Computed values

PBEsol predicts that Zn$_{2}$SSe (R3m) (uniaxially strained by +2.4% along [0001]) has an a of 3.865 Å, a lattice constant c of 19.52 Å, a crystal density of 4.770 g cm⁻³, a mean distance to the closest neighbouring atom of 2.364 Å, a shortest S–neighbor distance in the first coordination shell of 2.340 Å and a longest S bond length in the first coordination shell of 2.358 Å.
PBE+D3(BJ) gives VBiSe$_{4}$ (P$\bar{6}$m2) ((0001)-plane biaxial strain: +1%) an a of 3.535 Å, a lattice constant c of 12.88 Å, a crystal density of 6.859 g cm⁻³, a mean distance to the closest neighbouring atom of 2.718 Å, a shortest Se–neighbor distance in the first coordination shell of 2.550 Å and a longest Se bond length in the first coordination shell of 2.885 Å.
PBE gives Al$_{4}$HfBa (F$\bar{4}$3m) ((111)-plane biaxial strain: +2%) an a of 8.048 Å, a crystal density of 5.404 g cm⁻³, a mean distance to the closest neighbouring atom of 2.960 Å, a shortest Al–neighbor distance in the first coordination shell of 2.802 Å, a longest Al bond length in the first coordination shell of 2.912 Å and a strain component in the direction normal to (111) of -1.669 %.
PBE gives Sr2TiSnO6 (Fm-3m) an a of 8.054 Å, a crystal density of 5.566 g cm⁻³, a mean distance to the closest neighbouring atom of 2.151 Å, a shortest O–neighbor distance in the first coordination shell of 1.965 Å and a longest O bond length in the first coordination shell of 2.062 Å.
LDA gives Zr$_{4}$HfCN$_{4}$ (R$\bar{3}$m) an a of 3.212 Å, a lattice constant c of 39.35 Å, a crystal density of 8.664 g cm⁻³, a mean distance to the closest neighbouring atom of 2.257 Å, a shortest Hf–neighbor distance in the first coordination shell of 2.237 Å and a longest Hf bond length in the first coordination shell of 2.237 Å.
r2SCAN gives TiLaKO$_{4}$ (P4/nmm) an a of 3.839 Å, a lattice constant c of 13.49 Å, a crystal density of 4.841 g cm⁻³, a mean distance to the closest neighbouring atom of 2.121 Å, a shortest La–neighbor distance in the first coordination shell of 2.347 Å and a longest La bond length in the first coordination shell of 2.758 Å. When it is measured, a = 3.841, c = 13.47 Å (298 K, diffraction).
PBE+U gives GaCrCa$_{2}$O$_{5}$ (Ima2) an a of 14.51 Å, a lattice parameter b of 5.704 Å and a lattice constant c of 5.454 Å.
r2SCAN gives NiCo$_{2}$ (Cm) (uniaxially strained by +3% along [001]) an a of 9.042 Å, a lattice parameter b of 2.440 Å, a lattice constant c of 6.062 Å, a crystal density of 9.095 g cm⁻³, a mean distance to the closest neighbouring atom of 2.428 Å and a shortest Co–neighbor distance in the first coordination shell of 2.419 Å.
PBE predicts that MoWN$_{2}$ (P$\bar{3}$m1) has an a of 2.859 Å, a lattice constant c of 5.745 Å, a crystal density of 12.57 g cm⁻³, a mean distance to the closest neighbouring atom of 2.185 Å, a shortest N–neighbor distance in the first coordination shell of 2.182 Å and a longest N bond length in the first coordination shell of 2.194 Å.
PBEsol predicts that NaMnO2 (P-1) (-3.6% biaxial strain in the (001) plane) has an a of 2.728 Å, a lattice parameter b of 3.068 Å, a lattice constant c of 5.625 Å, a crystal density of 4.482 g cm⁻³, a mean distance to the closest neighbouring atom of 1.996 Å and a shortest Na–neighbor distance in the first coordination shell of 2.319 Å. In experiments on unstrained NaMnO2 (β, Pmmn), the density is 4.2 g/cm³.
PBE gives VTa$_{2}$Si$_{6}$ (C222) an a of 4.717 Å, a lattice parameter b of 8.275 Å, a lattice constant c of 6.531 Å, a crystal density of 7.574 g cm⁻³, a mean distance to the closest neighbouring atom of 2.537 Å and a shortest Si–neighbor distance in the first coordination shell of 2.516 Å.
PBEsol predicts that Na$_{2}$HCl (R$\bar{3}$m) has an a of 3.722 Å, a lattice constant c of 18.30 Å, a crystal density of 1.870 g cm⁻³, a mean distance to the closest neighbouring atom of 2.588 Å, a shortest H–neighbor distance in the first coordination shell of 2.538 Å and a longest H bond length in the first coordination shell of 2.538 Å.
PBE+U gives AgV3Co2O8 (P-1) an a of 6.015 Å, a lattice parameter b of 6.053 Å and a lattice constant c of 6.057 Å.
r2SCAN gives Al$_{3}$Sc$_{5}$N$_{8}$ (R$\bar{3}$m) (uniaxially strained by -3% along [1$\bar{1}$00]) an a of 3.017 Å, a lattice constant c of 60.23 Å, a crystal density of 4.301 g cm⁻³, a mean distance to the closest neighbouring atom of 2.096 Å, a shortest Sc–neighbor distance in the first coordination shell of 2.180 Å and a longest Sc bond length in the first coordination shell of 2.220 Å.
r2SCAN gives KTaS3 (R3m) (at 2 GPa) an a of 6.810 Å, a lattice constant c of 8.474 Å, a crystal density of 4.628 g cm⁻³ and a mean distance to the closest neighbouring atom of 2.495 Å.
PBE predicts that trigonal cesium antimony bromide (P$\bar{3}$m1) has an a of 8.150 Å, a lattice constant c of 9.954 Å, a crystal density of 3.949 g cm⁻³, a mean distance to the closest neighbouring atom of 3.045 Å, a shortest Cs–neighbor distance in the first coordination shell of 4.040 Å and a longest Cs bond length in the first coordination shell of 4.122 Å. Measurements on it find a = 7.902, c = 9.712 Å (layered vacancy-ordered perovskite, 300 K, powder XRD).
PBE predicts that CdAl$_{13}$Co$_{2}$ (Amm2) ((001)-plane biaxial strain: -0.5%) has an a of 8.505 Å, a lattice parameter b of 5.255 Å, a lattice constant c of 11.81 Å, a crystal density of 3.655 g cm⁻³, a mean distance to the closest neighbouring atom of 2.539 Å and a shortest Co–neighbor distance in the first coordination shell of 2.433 Å.
LDA gives CuNiRh$_{2}$ (Cm) (uniaxially strained by +0.75% along [100]) an a of 9.467 Å, a lattice parameter b of 2.620 Å, a lattice constant c of 4.382 Å, a crystal density of 11.30 g cm⁻³, a mean distance to the closest neighbouring atom of 2.530 Å and a shortest Cu–neighbor distance in the first coordination shell of 2.532 Å.
r2SCAN predicts that Sn$_{2}$Ge$_{3}$Si$_{3}$ (Cm) (uniaxially strained by +1.6% along [001]) has an a of 13.63 Å, a lattice parameter b of 4.060 Å, a lattice constant c of 7.250 Å, a crystal density of 4.533 g cm⁻³, a mean distance to the closest neighbouring atom of 2.479 Å and a shortest Sn–neighbor distance in the first coordination shell of 2.572 Å.
PBE gives WC-type molybdenum phosphide an a of 3.243 Å, a lattice constant c of 3.196 Å, a crystal density of 7.240 g cm⁻³, a mean distance to the closest neighbouring atom of 2.462 Å, a shortest P–neighbor distance in the first coordination shell of 2.462 Å and a longest P bond length in the first coordination shell of 2.462 Å. Measurements on it find a = 3.23 Å (hP2) and a density of 7.34 g/cm³.
rev-vdW-DF2 gives Mo$_{3}$WSeTe$_{7}$ (P3m1) (uniaxially strained by -1.5% along [11$\bar{2}$0]) an a of 3.500 Å, a lattice constant c of 27.97 Å, a crystal density of 8.154 g cm⁻³, a mean distance to the closest neighbouring atom of 2.696 Å, a shortest W–neighbor distance in the first coordination shell of 2.725 Å and a longest W bond length in the first coordination shell of 2.736 Å.
PBE predicts that Al$_{2}$In$_{3}$BN$_{6}$ (P31m) (uniaxially strained by +0.5% along [0001]) has an a of 5.617 Å, a lattice constant c of 5.416 Å, a crystal density of 5.534 g cm⁻³, a mean distance to the closest neighbouring atom of 1.832 Å, a shortest Al–neighbor distance in the first coordination shell of 1.852 Å and a longest Al bond length in the first coordination shell of 2.055 Å.
PBEsol gives Ni$_{2}$FeMn (Pmmm) an a of 2.477 Å, a lattice parameter b of 3.534 Å, a lattice constant c of 4.949 Å, a crystal density of 8.745 g cm⁻³, a mean distance to the closest neighbouring atom of 2.458 Å and a shortest Fe–neighbor distance in the first coordination shell of 2.475 Å.
rev-vdW-DF2 predicts that boron nitride (Fmm2) (uniaxially strained by -1% along [001]) has an a of 2.518 Å, a lattice parameter b of 6.543 Å, a lattice constant c of 4.301 Å, a crystal density of 2.326 g cm⁻³, a mean distance to the closest neighbouring atom of 1.438 Å and a shortest N–neighbor distance in the first coordination shell of 1.438 Å. Experiment gives unstrained BN (phase not stated) a density of 2.25 g/cm³ (300 K).